Simulation summary

Q: What does DFT-PBEsol give for HfTiO4 [Cmmm] (1 + 1 superlattice)?
A: The mean Hf–neighbor distance (6 nearest neighbors) is 2.062 Å.

Q: What does DFT-r2SCAN give for TiSi2C3 [P63mc, hexagonal]?
A: The E_form is -0.27 eV/atom.

Q: What does HSE03 give for a sheet of GeSSe (remark: doubtful)?
A: The EA is 5.74 eV.

Q: What does DFT-PBE give for intermetallic CoRhNi2Cu2 [P3m1, trigonal] (1 + 1 superlattice)?
A: The density of states within about 0.4 eV of the Fermi energy is 1.117 states/eV per atom, the spin polarization near E_F is -45.38 % and the largest local magnetic moment (spin contribution) is 1.705 μ_B.

Q: What does PET-OMat-S (machine-learned potential) give for Ba2Sr2TeSe3 [P4/mmm, tetragonal] (1 + 1 superlattice)?
A: The compression modulus is 35 GPa.

In experiments on CoB (Pnma), the volume is 7.86 Å³/atom (diffraction).
Task: estimate the DFT-PBE result for CoB (cobalt monoboride) [Cmcm, orthorhombic].
Answer: volume 7.8 Å³/atom

Q: What does rev-vdW-DF2 give for a sheet of MoS2?
A: The EA is 4.36 eV.

Task: estimate the DFT-PBE result for GaSc2N3 (gallium scandium nitride) [P-3m1, trigonal].
Answer: E_form -1.27 eV/atom

Q: What does DFT-PBEsol give for RbNbO3 (rubidium niobate) [P4mm, tetragonal] (remark: doubtful)?
A: The effective mass of electrons is 0.46 m0.

Q: What does PET-OMat-S (machine-learned potential) give for CoNiCu [P3m1]?
A: The E_form is 0.05 eV/atom.

Task: estimate the SCAN result for a 2D slab of Sb2Se2Te.
Answer: EA 4.72 eV

Q: What does SevenNet-0+D3(BJ) (machine-learned potential) give for SnTiSe4 (tin titanium selenide) [I-4, tetragonal] (remark: doubtful: it relaxed to a cell whose proportions differ from the given one's by over 8%)?
A: The volume is 26.6 Å³/atom.

Q: What does PET-OMAD-S (machine-learned potential) give for VNbAsP [Imm2]?
A: The volume is 15.1 Å³/atom.

Task: estimate the MACE-MPA-0+D3(BJ) (machine-learned potential) result for a 2D slab of WSSe.
Answer: E_form -0.66 eV/atom

Q: What does DFT-PBE give for Sc2In2AlGaN6 [Cm] (1 + 1 superlattice)?
A: The E_form is -0.81 eV/atom.

Q: What does DFT-PBEsol give for BaSrPt2AsP [P-3m1, trigonal] (2 + 2 superlattice)?
A: The E_form is -1.01 eV/atom.

Q: What does HSE06@PBE give for a 2D slab of Ga2TeSe (two layers, parallel, Te over Se) (remark: doubtful)?
A: The EA is 4.21 eV.

Task: estimate the DFT-r2SCAN result for a 2D slab of MoTe2 (molybdenum ditelluride).
Answer: EA 3.81 eV

Task: estimate the DFT-PBE result for LaLuO3 [P3m1].
Answer: E_form -3.48 eV/atom

Task: estimate the PET-OMAD-S (machine-learned potential) result for Ti2MoWSe2S2 [P3m1, trigonal] (1 + 1 superlattice).
Answer: G_VRH 102.0 GPa, aggregate Young's modulus Y (VRH) 253.9 GPa, elastic stiffness c11 247.5 GPa, elastic stiffness c12 99.02 GPa, elastic stiffness c13 125.0 GPa and elastic stiffness c33 318.8 GPa

Q: What does rVV10 give for Ge4S2TeSe [Pm, monoclinic] (1 + 1 superlattice)?
A: The volumetric mass density is 4.633 g/cm³, the avg. NN distance r_NN is 2.532 Å, the unit-cell parameter a is 4.581 Å, the length of lattice vector b is 3.917 Å, the c-axis lattice parameter is 11.21 Å and the lattice angle β of the conventional cell is 90.33 degrees.

Q: What does DFT-r2SCAN give for intermetallic Co3Ag [P63/mmc, hexagonal]?
A: The calculated band gap E_g is 0.00 eV.

In the lab, WO3 (P21/c) shows a formation enthalpy of -200.84 kcal/mol (298 K, yellow form).
Task: estimate the DFT-PBE result for WO3 [P4/nmm].
Answer: E_form -2.17 eV/atom

Q: What does DFT-PBE give for Ti2Ni2SiGe [R3m, rhombohedral] (1 + 1 superlattice)?
A: The directionally averaged hole effective mass (harmonic mean) is 0.960 m0.

Q: What does PBE+D3 give for GaAlAs2 (gallium aluminum arsenide) [R3m, rhombohedral]?
A: The calculated band gap E_g is 0.82 eV.

Q: What does DFT-PBE give for intermetallic Fe2Co3Pt3 [P-4m2, tetragonal]?
A: The E_form is -0.13 eV/atom.

Q: What does PET-OMat-S (machine-learned potential) give for CeYCu2Zn2P4 [Pc, monoclinic] (2 + 2 superlattice)?
A: The E_form is -0.77 eV/atom.

Task: estimate the DFT-PBE result for B2NP [R3m, rhombohedral].
Answer: volume 8.9 Å³/atom

Q: What does DFT-PBE give for NaLiAl2S4 (sodium lithium aluminum sulfide) [P3m1, trigonal] (2 + 2 superlattice)?
A: The E_form is -1.05 eV/atom.

Task: estimate the DFT-PBE result for Mg2AuAgZnCd [P-6m2, hexagonal] (1 + 1 superlattice).
Answer: volumetric mass density 7.790 g/cm³, avg. NN distance r_NN 2.768 Å, unit-cell parameter a 4.666 Å, c-axis lattice parameter 6.006 Å, mean Zn–neighbor distance (11 nearest neighbors) 2.951 Å and mean Cd–neighbor distance (11 nearest neighbors) 2.975 Å

Q: What does PET-OMat-S (machine-learned potential) give for Pr2TaSbTe2 [P-4m2] (1 + 1 superlattice) (remark: doubtful: it relaxed to a cell whose proportions differ from the given one's by over 8%)?
A: The G_VRH is 23.60 GPa, the aggregate Young's modulus Y (VRH) is 62.36 GPa, the highest Γ-point phonon frequency of the simulation cell is 142.4 cm^-1, the Poisson's ratio (Voigt–Reuss–Hill average) is 0.321, the aggregate compressional wave velocity V_P is 3.382 km/s and the polycrystalline shear wave velocity is 1.735 km/s.

Q: What does MACE-MPA-0 (machine-learned potential) give for W2CrMoN4 (tungsten chromium molybdenum nitride) [P-3m1, trigonal] (1 + 1 superlattice)?
A: The Debye temperature derived from elastic moduli is 607.9 K.